Crystal & Space group & Case & Method & Remark & Result & measured \\
\hline
Sn$_2$NF & Pmn2$_1$ & under uniaxial strain of -3% in the [100] direction & GLLB-SC & - & calculated band gap 0.57 eV & - \\
SnHfSiO$_6$ & P2 & - & GGA-PBE & - & volume 20.4 Å³ per atom & - \\
rhombohedral RbGeI$_3$ & R3m & under biaxial strain of +3% in the (10$\bar{1}$0) plane & rSCAN & doubtful: the k-mesh, or the interpolation on it, may be too coarse & calculated band gap 1.37 eV & - \\
SnSiGe$_2$ & I$\bar{4}$2d & - & GGA-PBEsol & - & calculated band gap 0.36 eV & - \\
GeSi$_3$O$_8$ & Cmmm & +3% equibiaxial strain in (010), other strain components zero & rigid-ion Morse (force field) & - & energy relative to the unstrained cell 34.73 meV/atom; mean in-plane stress, positive in tension 20.01 GPa & - \\
TiCr$_3$N$_4$ & Pm$\bar{3}$m & - & PET-OMat-S (machine-learned potential) & - & lowest optical phonon at the zone centre (negative if imaginary) 87.37 cm⁻¹ & - \\
hcp Mg & P63/mmc & -1.5% biaxial strain in the (10-10) plane & PET-OMAD-S (machine-learned potential) & - & volume 22.0 Å³ per atom & unstrained Mg (P63/mmc): volume = 23.79 Å³/atom (diffraction) \\
Sr$_2$SbPO$_6$ & Fm$\bar{3}$m & - & PBE0@PBE & - & calculated band gap 3.63 eV & - \\
GaInO3 & R3c & -1.5% biaxial strain in the (0001) plane & GGA-PBE & doubtful & hole mass (harmonic mean over directions) 1.477 m_e & - \\
La$_2$CoCuSb$_4$ & P$\bar{4}$m2 & under biaxial strain of +1.5% in the (001) plane & GGA-PBEsol & - & density of states within about 0.2 eV of the Fermi level 0.705 states/eV per atom; spin polarisation near the Fermi level -27.40 %; energy relative to the unstrained cell 4.529 meV/atom; mean in-plane stress, positive in tension 2.035 GPa & - \\
HfZr$_2$S$_6$ & - & free-standing 2D crystal, uniaxial strain ε$_{yy}$ = +3%, y in-plane and ⊥ shortest lattice vector & HSE06@PBE & - & calculated smallest direct gap 2.255 eV & - \\
ScIrSi$_3$ & I4mm & - & r2SCAN+rVV10 & - & density of states within about 0.2 eV of the Fermi level 0.279 states/eV per atom & - \\
Ga3AlP4 & P3m1 & - & GGA-PBEsol & without LO-TO splitting & highest zone-center phonon 443 cm⁻¹ & - \\
Al$_4$P$_3$Sb & R3m & uniaxial ε_[0001] = +2%, ε$_⊥$ = 0 & GFN1-xTB (tight binding) & - & energy relative to the unstrained cell 3.663 meV/atom; uniaxial stress, positive in tension 2.596 GPa & - \\
AuSn3 & Pm-3m & - & GGA-PBEsol & without LO-TO splitting & highest zone-center phonon 130 cm⁻¹ & - \\
CsKNb$_2$O$_6$ & P4/mmm & - & r2SCAN0 & - & calculated smallest direct gap 3.565 eV & - \\